orthorhombic Ag₂BiSbSe₄(110) [Imma], 11.4 Å slab | HSE06 hybrid DFT | E_vac − E_VBM 4.92 eV
GdNbO4 [C2/c], Ag substituting for Nb, 1 in 4 | CAM-B3LYP (remark: doubtful) | calculated largest energy gap near the Fermi level 4.871 eV [expt.: undoped GdNbO4 (monoclinic fergusonite, C2/c): band gap 4.93 eV (powder, UV-vis diffuse reflectance)]
Sr2PbS3 [C2/c] | DFT (PBEsol) | photon energy at which the absorption coefficient reaches 10 μm⁻¹ 2.747 eV | optical reflectivity at a wavelength of 589 nm 26.53 % | refractive index at 589 nm 3.124 | optical constant k at λ = 589 nm 0.000 | refractive index at 193 nm 1.717 | optical constant k at λ = 193 nm 1.671
ilmenite CdSnO3 [R-3], Sr substituting for Cd, 1 in 8 | r2SCAN meta-GGA | length of lattice vector a 5.493 Å | c-axis lattice parameter 15.17 Å | average distance from the impurity site to the 6 nearest atoms 2.457 Å | atomic volume change ΔΩ/Ω_0 1.621 %